DFT results

With r2SCAN+rVV10, we obtain for AlSiTe (#166) a mean atomic volume of 27.1 Å³ per atom.
When TiAu (Pm-3m) is measured, the volume is 17.23 Å³/atom (diffraction). Calculations on B19 TiAu martensite with PET-OMat-S (machine-learned potential) yield a mean atomic volume of 17.1 Å³ per atom.
Calculations on Mo2CoNi2Si4 (#164) with SevenNet-l3i5 (machine-learned potential) yield a mean atomic volume of 14.0 Å³ per atom.
Calculations on ordered Ti2CGe0.5Sn0.5 (#187) with DFT-r2SCAN yield a mean atomic volume of 14.1 Å³ per atom.
With DFT-r2SCAN, we obtain for Ca2MgTe3 (#71) a mean atomic volume of 30.5 Å³ per atom.
With DFT-PBEsol, we obtain for Y2Zr2N3 (#12) a mean atomic volume of 15.1 Å³ per atom.
Calculations on VRu3Te6 (R-3) with PET-OMat-S (machine-learned potential) yield a mean atomic volume of 22.6 Å³ per atom.
Calculations on Ag2In2TeSe3 (C2) with DFT-HSE06 yield a mean atomic volume of 29.7 Å³ per atom.